First-principles data

PW91 run on C49 TiSi2 (No. 63) finished: electronic DOS in a window of about ±0.2 eV centered on the Fermi energy = 0.273 states/eV per atom
HSE06@PBE run on GeSi2 (No. 12), neutral Si-on-Ge antisite defect, 36 atoms/cell finished: theoretical widest band gap in the vicinity of the Fermi level = 1.234 eV, theoretical ε(lowest unoccupied) − ε(highest occupied) = 1.234 eV
r2SCAN run on B2CTe (R3m), Se substituting for Te, 1 in 7 finished: electronic DOS in a window of about ±0.4 eV centered on the Fermi energy = 0.189 states/eV per atom
LDA run on NiSnSb2 (No. 160), Fe-for-Ni substitution, 1/7 substitution finished: length of lattice vector a = 4.134 Å, c lattice constant = 21.45 Å, average distance from the dopant site to its 4 nearest neighbors = 2.428 Å, volume change per atom = -1.797 %
RPBE run on AlAs (No. 44), Pb-for-Al substitution, 1-in-16 doping, with -1.5% equibiaxial strain parallel to (110) (remark: doubtful: the moment doesn't fit the electron count, so bands are partly filled on this k-mesh) finished: net spin magnetic moment per cell = 0.850 μB, highest spin moment of any atom = 0.086 μB
MS2 run on t-HfO2, (100) slab, 5.3 Å slab finished: CBM depth below vacuum = 1.86 eV [expt.: HfO2 (phase not stated): electron affinity = 2.5 eV]
r2SCAN run on ordered In1.5Ga0.5S3 (No. 146), neutral interstitial In, 30 atoms per supercell, pure elements as reference (remark: doubtful: it includes the strain energy of another functional's geometry) finished: defect formation enthalpy ΔHf = 1.98 eV
PBEsol run on FePS3, neutral P vacancy in a sheet, 30 atoms/cell finished: CBM depth below vacuum = 4.91 eV
r2SCAN+rVV10 run on WO3 (No. 129), neutral W vacancy, 32 atoms/cell finished: theoretical widest band gap in the vicinity of the Fermi level = 0.375 eV, theoretical ε(lowest unoccupied) − ε(highest occupied) = 0.000 eV [expt.: undoped WO3 (phase not stated): band gap = 2.8 eV (indirect, approximate)]
PBEsol run on Sb4SeTe5 (C2/m) finished: bulk modulus B0 = 37 GPa
PET-OMat-S+D3(BJ) (machine-learned potential) run on SrAgAs (P63/mmc), (11-20) surface, 6.7 Å film finished: E_surf = 1.11 J m⁻²
PBEsol run on CSi3 (No. 156), (11-20) slab, 6.8 Å slab finished: electronic DOS in a window of about ±0.2 eV centered on the Fermi energy = 0.251 states/eV per atom
LDA run on Mg2Ni (No. 140) finished: ΔEf = -0.17 eV/atom [expt.: Mg2Ni (P6222): formation enthalpy = -51.9 kJ/mol]
PBEsol run on NaTaO3 (No. 161), (11-20) slab, 5.5 Å slab finished: mean nearest-neighbour distance = 1.975 Å, film thickness t from the outermost nuclear positions = 4.256 Å, separation of the closest pair of atoms = 1.795 Å
AM05 run on Ti3Co3Ge2Si (P3), neutral Co vacancy, 27-atom cell finished: electronic DOS in a window of about ±0.4 eV centered on the Fermi energy = 0.732 states/eV per atom
HSE06@PBE run on alpha-MgH2 (No. 136), (100) slab, 13.5 Å slab finished: CBM depth below vacuum = 2.36 eV
PBE run on Cu3Au-type Ni3Mn, (111) slab, 6.1 Å slab finished: WF = 4.82 eV
PBE+D3(BJ) run on Hf2ZrSe6 (R-3), neutral Zr interstitial, 36-atom cell, from the pure elements finished: defect formation enthalpy ΔHf = -1.49 eV
PBE run on Ag5SnPbO6 (No. 149), neutral O vacancy, 26 atoms/cell (remark: doubtful: the average over energy may be far from the value at the Fermi level itself, and can even change the other way) finished: electronic DOS in a window of about ±0.4 eV centered on the Fermi energy = 0.125 states/eV per atom
HSE06 run on ordered Cd0.5Hg0.5S (No. 160), neutral S vacancy (next to 1 Cd and 3 Hg), 28 atoms/cell finished: theoretical widest band gap in the vicinity of the Fermi level = 2.003 eV, theoretical ε(lowest unoccupied) − ε(highest occupied) = 2.003 eV
PBEsol run on Ga5PAs4 (R3m), (11-20) surface, 6.0 Å film finished: E_surf = 0.75 J m⁻²
HSE06 run on CuPt-ordered InSb0.5As0.5, (11-20) slab, 6.7 Å slab finished: theoretical Eg = 0.74 eV [expt.: InSb0.5As0.5 (alloy, zinc blende, F-43m): band gap = 0.11 eV (film, 5 K, magneto-infrared transmission)]
PET-OMat-S (machine-learned potential) run on Al3BN4, two-dimensional crystal finished: highest zone-center phonon frequency of the computed cell = 1028 1/cm
r2SCAN+D3(BJ) run on ordered In0.875Al0.125As0.75Sb0.25 (No. 6), neutral In vacancy (site 1 of 7), 32 atoms per supercell, pure elements as reference (remark: doubtful: it includes the strain energy of another functional's geometry) finished: defect formation enthalpy ΔHf = 3.67 eV
HSE06 run on TiSnS4 (No. 74), (110) slab, 10.0 Å slab finished: CBM depth below vacuum = 5.07 eV
GLLB-SC run on InAl2As3 (P3m1) finished: theoretical Eg = 1.76 eV
PBEsol run on ordered Sn0.25Ge0.75 (No. 156), (11-20) slab, H-terminated 4.2 Å slab finished: CBM depth below vacuum = 2.86 eV
r2SCAN run on MgAl2O4 (No. 74), neutral Mg-on-Al antisite defect (4-fold site), 28 atoms/cell finished: theoretical widest band gap in the vicinity of the Fermi level = 5.638 eV, theoretical ε(lowest unoccupied) − ε(highest occupied) = 0.000 eV
revPBE+D3(BJ) run on PbSn3O8 (Cmmm), (010) surface, 6.9 Å film (remark: doubtful: it includes the strain energy of another functional's geometry) finished: E_surf = 1.12 J m⁻²
r2SCAN run on HfSn2, (0001)-oriented slab, thickness of about 13 Å, with substitution of the outermost Sn by Sb finished: WF = 4.18 eV
vdW-DF-cx run on B2NP (R3m), (11-20) surface, 7.2 Å film finished: theoretical Eg = 0.17 eV
r2SCAN run on ZrGeO4, (001)-oriented slab, thickness of about 10 Å, with substitution of the outermost O by S finished: CBM depth below vacuum = 4.78 eV